Computed values

When the (010) TiGeO4 surface in No. 65 (9.8 Å film) is calculated with GGA-PBE, the VBM depth below vacuum is 7.44 eV.
When the (11-20) surface of MgZnO2 in R3m (4.8 Å film) is calculated with LDA, the VBM depth below vacuum is 5.77 eV.
We ran GGA-PBEsol on the (11-20) AlGaP2 surface in No. 156 (9.6 Å film) and found that its VBM depth below vacuum is 5.63 eV.
When the (001) TiZrO4 surface in No. 13 (10.2 Å film) is calculated with HSE, the VBM depth below vacuum is 7.06 eV.
We ran r2SCAN+D4 on a 2D sheet of In6TeSSe4 in No. 8 (2 layers) (remark: doubtful) and found that its VBM depth below vacuum is 5.70 eV.
When the (001) rock-salt RbF surface (8.6 Å film) is calculated with AM05, the VBM depth below vacuum is 5.32 eV.
We ran HSE06@PBE on the (010) SnSiO4 surface in No. 65 (12.9 Å film) and found that its VBM depth below vacuum is 8.59 eV.
When the (11-20) AlGa2Sb3 surface in No. 156 (4.4 Å film) is calculated with GGA-PBEsol, the VBM depth below vacuum is 4.86 eV.
When the (010) orthorhombic KCNS surface (16.4 Å film) is calculated with GGA-PBEsol, the VBM depth below vacuum is 5.94 eV.
We ran HSE06@PBE on a thin film exposing the (110) face of HgTe (about 7 Å thick) and found that its VBM depth below vacuum is 5.35 eV.
We ran LDA on a 2D sheet of Sn3PbO4 in No. 25 (2 layers) (remark: doubtful) and found that its VBM depth below vacuum is 5.22 eV.
We ran GGA-PBEsol on the (11-20) AlGa3As4 surface in No. 156 (6.1 Å film) and found that its VBM depth below vacuum is 5.31 eV.
We ran LDA on a 2D sheet of orthorhombic GeS in No. 62 (2 layers) and found that its VBM depth below vacuum is 5.11 eV. Measurements on GeS (orthorhombic (GeS-type, Pnma)) find an ionisation energy of 5.7 eV (photoemission).
We ran GGA-PBEsol on the (11-20) surface of Cd2SSe in R3m (6.4 Å film) and found that its VBM depth below vacuum is 5.73 eV.
We ran GGA-PBEsol on the (100) Al3PAs2 surface in No. 119 (9.9 Å film) and found that its VBM depth below vacuum is 5.43 eV.
We ran GGA-PBEsol on the (100) surface of HfTiO4 in C2/m (18.1 Å film) and found that its VBM depth below vacuum is 7.13 eV.